Simulation summary

At the PET-OMAD-S (machine-learned potential) level, rhombohedral BaTiO3 shows a volume of 12.8 Å^3/atom. Experiment gives it a volume of 12.85 Å³/atom (diffraction).
According to DFT (PBE), rutile VO2 [P4_2/mnm] has a density of 4.563 g cm⁻³, a mean nearest-neighbour distance of 1.931 Å, a unit cell dimension a of 4.601 Å, a cell length c of 2.852 Å and a shortest V–X distance (X any atom) of 1.931 Å. Experiment gives VO2 (P42/mnm) a density of 4.67 g/cm³ (rutile) and a = 4.555, c = 2.851 Å (rutile, metallic phase, above 340 K transition).
At the HSE06@PBE level, Ga2PAs [P3m1] (at 3 GPa) shows a calculated band gap Eg of 1.74 eV. Experiment gives Ga2PAs (alloy, F-43m) at ambient pressure a band gap of 2.0 eV (300 K).
At the SevenNet-l3i5 (machine-learned potential) level, BaHfZn2 [P4/mmm] (-2% [110] uniaxial strain) (remark: doubtful: it relaxed to a cell whose proportions differ from the given one's by over 8%) shows a volume of 24.3 Å^3/atom.
According to PET-OMAD-S (machine-learned potential), Zn3S2Te [P3m1] (remark: without LO-TO splitting) has a top zone-centre optical mode of 330 cm-1.
At the PBE0@PBE level, Ba2ZnO3 [C2/c] shows a calculated direct band gap of 5.430 eV.
According to revPBE, face-centered cubic Ni has a total magnetic moment per atom of 0.63 μB/atom. Experiment gives Ni (Fm-3m) a saturation moment per atom of 0.606 μB (extrapolated to 0 K).
At the DFT (PBEsol) level, SiC [Cm] shows an electronic density of states near the Fermi level (within about 0.2 eV) of 0.141 states/eV per atom.
According to DFT (PBEsol), AgYO2 [P63/mmc] (-1.5% biaxial strain in the (11-20) plane) has a volume of 15.9 Å^3/atom.
According to SevenNet-0+D3(BJ) (machine-learned potential), Al2PAs [R3m] has an incompressibility of 87 GPa.
According to SevenNet-0 (machine-learned potential), ZrN [P6_3/mmc] (-0.5% [0001] uniaxial strain) has a lowest ω_opt(Γ) (< 0 if imaginary) of 83.81 cm-1.
At the PET-MAD-S 1.6 (machine-learned potential) level, CaF2-type PtAl2 shows a ΔHf of -0.96 eV per atom. Experiment gives it a formation enthalpy of -252 kJ/mol, or -0.8706 eV/atom (quoted from the de Boer and Pretorius compilations).